RPA@PBEsol run on NbCu3 (Pm-3m) (remark: doubtful: it includes the strain energy of another functional's geometry) finished: formation energy = 0.3 eV/atom
SCAN run on Fe2Pt (Fm-3m) finished: net magnetic moment = 2.4 μB/atom
PBEsol+D3(BJ) run on tetragonal H4NI (remark: without LO-TO splitting) finished: highest zone-center phonon frequency = 3085 cm-1
HSE06 hybrid DFT run on BaSeO3 (barium selenite) (P2_1/m) finished: computed band gap = 5.3 eV
DFT (PBEsol) run on InAl3AsSb3 (Cm), +3% biaxial strain in the (001) plane, other dimensions held finished: lowest optical phonon at the zone centre (negative if imaginary) = 42.13 cm⁻¹
r2SCAN+rVV10 run on CsNaMg2SbAs (Imm2) finished: hole mass (harmonic mean over directions) = 0.569 m_e
DFT (PBEsol) run on SnHfBa4O8 (Cmmm) finished: volume = 16 Å³/atom
DFT (PBEsol) run on Pb5Si3 (Amm2) finished: volume = 32 Å³/atom
r2SCAN+SOC run on NbMgN2 (R-3m) finished: volume = 10 Å³/atom
r2SCAN meta-GGA run on AlGa2NAs2 (Cm) finished: elastic Debye temperature = 426.4 K
r2SCAN+rVV10 run on V2CdTe4 (C2/m), in the MgV2Te4 lattice finished: largest spin moment on one atom = 2.193 μB
DFT (PBEsol) run on cubic rhenium(VI) oxide, uniaxial strain ε = +1.5% along [111] finished: density of states within about 0.2 eV of the Fermi level = 0.220 states/eV per atom, mean Fermi velocity = 8.687 10⁵ m/s, Drude plasma energy (mean over directions) = 5.794 eV, Drude plasma energy (in the basal plane) = 5.757 eV, Drude plasma energy (along c) = 5.867 eV, resistivity times mean free path, ρλ (mean over directions) = 13.04 10⁻¹⁶ Ω m²; vs experiment: ReO3 (Pm-3m): plasma energy = 5.5 eV (by Drude analysis of optical data, on a bulk sample); unstrained ReO3 (Pm-3m): plasma energy = 5.5 eV
DFT (PBEsol) run on AlIn6As7 (R3m) finished: volume = 27 Å³/atom
r2SCAN meta-GGA run on Hg3ZnSSeTe2 (Cm) finished: highest zone-centre vibration of the computed cell = 276.5 cm⁻¹, energy of mixing from Hg4SSeTe2 and Zn4SSeTe2 in the I-42m structure = 1.894 meV/atom
PET-OMat-S (machine-learned potential) run on SrGeS2 (R-3m) (remark: without LO-TO splitting) finished: highest zone-center phonon frequency = 238 cm-1
r2SCAN meta-GGA run on AuBSe2 (I-42d) (remark: doubtful) finished: hole mass (harmonic mean over directions) = 0.557 m_e
BEEF-vdW run on W2TiCN2 (P3m1) finished: formation energy = -0.5 eV/atom
r2SCAN meta-GGA run on Li3H2F (Immm) finished: mean electron effective mass = 0.68 m_e
PET-OMAD-S (machine-learned potential) run on SnCuLuS3 (P2_1/m) finished: volume = 20 Å³/atom
DFT (PBEsol) run on Ra2AsI (R-3m), uniaxial strain ε = -3% along [11-20] finished: energy relative to the unstrained cell = 3.827 meV/atom, uniaxial stress, positive in tension = -0.926 GPa
r2SCAN meta-GGA run on Ta2Ba2Se2OF2 (I4/mmm), in the Ba2V2Se2OF2 lattice finished: computed band gap = 0.0 eV
GAM run on VNbC (P2_1/m) finished: density of states within about 0.2 eV of the Fermi level = 0.539 states/eV per atom
DFT (PBEsol) run on PdB (Cmcm) finished: density of states within about 0.2 eV of the Fermi level = 0.331 states/eV per atom, mean Fermi velocity = 5.565 10⁵ m/s, shear modulus (Hill average) = 70.41 GPa, Young's modulus (Hill average) = 192.5 GPa, Poisson's ratio (Hill average) = 0.367, longitudinal speed of sound in a polycrystal = 5.910 km/s
AM05 run on BeZn5SSe5 (Pm), at 1.5 GPa finished: computed band gap = 1.7 eV
PET-OMAD-S (machine-learned potential) run on In2Ag2SSe3 (C2) finished: volume = 26 Å³/atom
evGW0@r2SCAN run on LiNaTeO4 (I-4) finished: computed band gap = 6.8 eV
DFT (PBEsol) run on FeMoV2 (Fm-3m) finished: Poisson's ratio (Hill average) = 0.296, longitudinal speed of sound in a polycrystal = 6.963 km/s, transverse speed of sound in a polycrystal = 3.745 km/s, elastic Debye temperature = 534.7 K
DFT (PBEsol) run on Zr3C2 (P-3m1), -0.75% isotropic strain within the (11-20) plane finished: lowest optical phonon at the zone centre (negative if imaginary) = 126.0 cm⁻¹
r2SCAN+D3(BJ) run on H3SBr (R3m), uniaxial strain ε = +3% along [1-100] finished: lowest optical phonon at the zone centre (negative if imaginary) = 101.4 cm⁻¹
SG4 run on Al3B3As4Sb2 (P3m1), -0.75% isotropic strain within the (0001) plane finished: lowest optical phonon at the zone centre (negative if imaginary) = 33.63 cm⁻¹
DFT (PBEsol) run on Ni2PtMo (Pmm2) finished: density of states within about 0.2 eV of the Fermi level = 1.127 states/eV per atom, mean Fermi velocity = 2.587 10⁵ m/s, shear modulus (Hill average) = 86.86 GPa, Young's modulus (Hill average) = 234.9 GPa, Drude plasma energy (mean over directions) = 4.498 eV, resistivity times mean free path, ρλ (mean over directions) = 7.661 10⁻¹⁶ Ω m²
HSE06 hybrid DFT run on MgVO3 (Cmcm), -3% uniaxial strain along [001], other dimensions held finished: lowest optical phonon at the zone centre (negative if imaginary) = 91.72 cm⁻¹